Calculated properties

PBEsol run on monoclinic Bi₂O₃ finished: formation enthalpy = -1.25 eV atom⁻¹; vs experiment: formation enthalpy = -138 kcal/mol (298 K)
r²SCAN0 run on α-Bi2O2(SeO3) in Aem2 finished: formation enthalpy = -1.13 eV atom⁻¹; vs experiment: formation enthalpy = -902.5 kJ/mol (298.15 K, determinations scatter widely, none recommended, solution calorimetry)
revTPSS run on α-Na₂B₄O₇ in P-1, No. 2 finished: formation enthalpy = -2.35 eV atom⁻¹; vs experiment: formation enthalpy = -3291 kJ/mol (triclinic, 298 K)
revPBE run on Ba₂ZnV₂O₈ in P2₁/c, No. 14 finished: formation enthalpy = -2.49 eV atom⁻¹
vdW-DF2 run on fluorite EuF₂ finished: formation enthalpy = -4.09 eV atom⁻¹; vs experiment: formation enthalpy = -1188 kJ/mol, or -4.104 eV/atom
r2SCAN run on rock salt SrO in Fm-3m, No. 225 finished: formation enthalpy = -2.98 eV atom⁻¹; vs experiment: formation enthalpy = -592 kJ/mol (298 K, Kubaschewski thermochemical tables)
r2SCAN run on MnP-type IrSi in Pnma finished: formation enthalpy = -0.73 eV atom⁻¹; vs experiment: formation enthalpy = -128 kJ/mol, or -0.661 eV/atom (298 K)
OFR2 run on gamma-CuI in F-43m, No. 216 finished: formation enthalpy = -0.15 eV atom⁻¹; vs experiment: formation enthalpy = -67.8 kJ/mol (marshite, 298 K)